DFT results

monoclinic Mo4S3Te4Se (space group Pm) | LDA | volume 21 Å³ per atom
β-Si3N4 (space group P63/m), (0001) surface, 5.8 Å film | LDA | electron affinity 4.1 eV [lab value: Si3N4 (amorphous): electron affinity = 2.1 eV]
TiO2 (space group Pnma) | Buckingham (force field) | volume 17 Å³ per atom [lab value: TiO2 (P42/mnm): volume = 10.41 Å³/atom (diffraction)]
tetragonal Zr4CAs4 (space group I4/mmm) | GGA-PBEsol | lowest optical phonon at the zone centre (negative if imaginary) -58.46 cm⁻¹
cubic nickel disilicide (NiSi2) (space group Fm-3m) | rev-vdW-DF2 | density of states within about 0.2 eV of the Fermi level 0.286 states/eV per atom | mean Fermi velocity 6.856 10⁵ m/s
HgZnS2 (space group R3m), (11-20) surface, 5.9 Å film | GGA-PBEsol | ionization potential 5.8 eV
β-indium monoselenide (space group P63/mmc), neutral vacancy on the Se sublattice, biaxially strained by -4.5% in the (0001) plane, supercell of 32 atoms, indium-rich | LDA (remark: doubtful: it includes the strain energy of another functional's geometry) | defect formation energy 1.1 eV
cubic MgZn3O4 (space group P-43m) | GGA-PBE | density 4.789 g/cm³ | mean distance to the nearest neighbour 1.992 Å | lattice constant a 4.620 Å | mean distance from Zn to its 4 nearest neighbours 2.007 Å | mean distance from Mg to its 4 nearest neighbours 1.983 Å
SiAsPO7 (space group P21) | GGA-PBEsol | hole mass (harmonic mean over directions) 2.362 m_e | energy of mixing from SiP2O7 and SiAs2O7 in the P21/c structure 6.656 meV/atom
triclinic HfTi2Si3O12 (space group P1) | GGA-PBEsol | density 3.106 g/cm³ | mean distance to the nearest neighbour 1.681 Å | lattice constant a 5.423 Å | lattice constant b 5.860 Å | lattice constant c 9.269 Å | mean distance from Ti to its 4 nearest neighbours 1.805 Å
orthorhombic Ga4AlP5 (space group Imm2) | GGA-PBE | longitudinal speed of sound in a polycrystal 6.285 km/s | transverse speed of sound in a polycrystal 3.702 km/s | elastic Debye temperature 443.8 K
IrPtGe2 (space group Pmn21), (100) surface, 5.5 Å film | GGA-PBE | density of states within about 0.4 eV of the Fermi level 0.455 states/eV per atom
trigonal ZrNb3C2N2 (space group P3m1), neutral H interstitial, simulation box of 32 atoms | GGA-PBEsol | density of states within about 0.4 eV of the Fermi level 0.352 states/eV per atom
trigonal Hf6S6Te5Se (space group P31m) | LDA | density of states within about 0.4 eV of the Fermi level 0.258 states/eV per atom
Pt3Hg (space group Pm-3m), (111) surface, 9.2 Å film | optB88-vdW | density of states within about 0.2 eV of the Fermi level 1.073 states/eV per atom
rhombohedral ScInAlGaO6 (space group R3) | GGA-PBEsol (remark: doubtful) | hole mass (harmonic mean over directions) 3.849 m_e
monoclinic Sn3Ge5S4Se4 (space group Pm), 2D slab, 1L | r2SCAN+rVV10 (remark: doubtful) | ionization potential 5.0 eV
Ga2AlSb3 (space group Imm2), (100) surface, 8.7 Å film | optB88-vdW | ionization potential 4.7 eV
ZrSi2-type hafnium digermanide, (001)-oriented surface, 9.4 Å thin film | GGA-PBE | work function 4.2 eV
Li4ICl3 (space group Pm-3m) | PET-OMAD-S (machine-learned potential) (remark: doubtful: the cell and its end members may not have kept one structure) | energy of mixing from LiCl and LiI in the Fm-3m structure 68.80 meV/atom
tetragonal Zn2SSe (space group P-4m2), In-on-Zn substitution (next to 4 S), site fraction 1/16 | GGA-PBE | substitution energy 1.5 eV
Ti4S2Se3Te3 (space group P3m1) | r²SCAN | density of states within about 0.4 eV of the Fermi level 0.540 states/eV per atom
WMoO4, 2D slab | GGA-PBEsol | electron affinity 5.3 eV
TiTaNbC3 (space group P3m1) | PET-OMat-S (machine-learned potential) | energy of formation -0.7 eV per atom